Computed values

monoclinic Al1 F5 Mn1 [C2/c, monoclinic]
functional: r²SCAN+U
volume: 12 Å³/atom
experimental value: Al1 F5 Mn1 (Cmcm): volume 12.03 Å³/atom (diffraction)

rhombohedral Ag1 Ir2 Sc4 [R-3m, rhombohedral]
functional: r²SCAN
volume: 19 Å³/atom

hexagonal In3 Ni1 Ru2 Sc3 [P-62m, hexagonal]
functional: r²SCAN
volume: 18 Å³/atom

tetragonal Ir1 Mg2 Ni3 Si4 [P-4m2, tetragonal]
functional: r²SCAN
volume: 14 Å³/atom

V6WAl [Pm-3]
functional: r²SCAN
volume: 14 Å³/atom

tetragonal ordered CuIn0.5Al1.5 [P-4m2, tetragonal]
functional: r²SCAN
volume: 17 Å³/atom

orthorhombic Fe1 Ge1 Mg1 O4 [Imma, orthorhombic]
functional: r²SCAN+U
volume: 10 Å³/atom

orthorhombic In1 Mg1 Ni1 [Pnma, orthorhombic]
functional: r²SCAN
volume: 19 Å³/atom

cubic Fe7 In1 N2 [Fm-3m, cubic]
functional: r²SCAN
volume: 11 Å³/atom

C4H8CdF4MoN2O4 [P3221]
functional: r²SCAN+rVV10
volume: 10 Å³/atom
experimental value: volume 10.88 Å³/atom (153 K, diffraction)

cubic Mg1 O6 Pu1 Ra2 [Fm-3m, cubic]
functional: r²SCAN
volume: 15 Å³/atom

monoclinic Br4 Cs2 O2 Pu1 [P21/c, monoclinic]
functional: r²SCAN+U
volume: 34 Å³/atom

triclinic F8 In2 Ta1 [P-1, triclinic]
functional: r²SCAN+rVV10
volume: 16 Å³/atom

InSn2Bi [P4/mmm]
functional: r²SCAN+rVV10
volume: 28 Å³/atom

W6Mo5Cr [P-1]
functional: r²SCAN
volume: 15 Å³/atom

cubic Mg1 Rh4 Se8 [F-43m, cubic]
functional: r²SCAN
volume: 22 Å³/atom